DFT results

At the LDA level, orthorhombic ordered TiW0.5Mo0.5SSe3 [Pmm2] ((010) biaxial strain, ε = -2%) shows a density of states within about 0.4 eV of the Fermi level of 0.587 states/eV per atom.
According to HSE06+D3(BJ), orthorhombic zinc bismuth iodide (ZnBiI) [Cmcm] has a formation energy of -0.38 eV per atom.
At the r2SCAN level, rhombohedral sodium lithium arsenide (NaLi2As) [R3m] (in the NaLi2P lattice) shows a calculated band gap of 0.74 eV.
According to HISS, Sr2Si2AsP3 [C2] has a volume of 23.4 Å³ per atom.
At the LDA (VWN) level, cubic RuRhAl2 intermetallic [Fm-3m] (in the RuNiAl2 lattice) shows a density of states within about 0.2 eV of the Fermi level of 0.280 states/eV per atom and a mean Fermi velocity of 8.276 10⁵ m/s.
According to HSE06, rhombohedral BaCu2In intermetallic [R-3m] has a formation energy of -0.22 eV per atom.
At the HSE06 level, rhombohedral ordered Ga0.8Al0.2P0.4As0.6 [R3m] shows a formation energy of -0.52 eV per atom.
At the HSE06 level, cubic ordered Ge0.125Si0.875 [P-43m] shows a calculated band gap of 0.99 eV.
At the PET-OMat-S+D3(BJ) (machine-learned potential) level, monoclinic ordered Ba0.5Sr1.5BiInS5 [Cm] shows a bulk modulus of 46 GPa.
At the mTASK level, Hf2SSe3 [Pm] shows a calculated band gap of 1.47 eV. In the lab, Hf2SSe3 (alloy, P-3m1) shows a band gap of 1.35 eV (300 K, optical absorption edge).
At the PET-OMat-S (machine-learned potential) level, hexagonal PtRh5 intermetallic [P-62m] shows a formation energy of 0.04 eV per atom.
According to PET-OMat-S (machine-learned potential), monoclinic SnPb3S3Se [Cm] (remark: doubtful: the cell and its end members may not have kept one structure) has an energy of mixing from Pb4S3Se and Sn4S3Se in the C2/m structure of 3.204 meV/atom.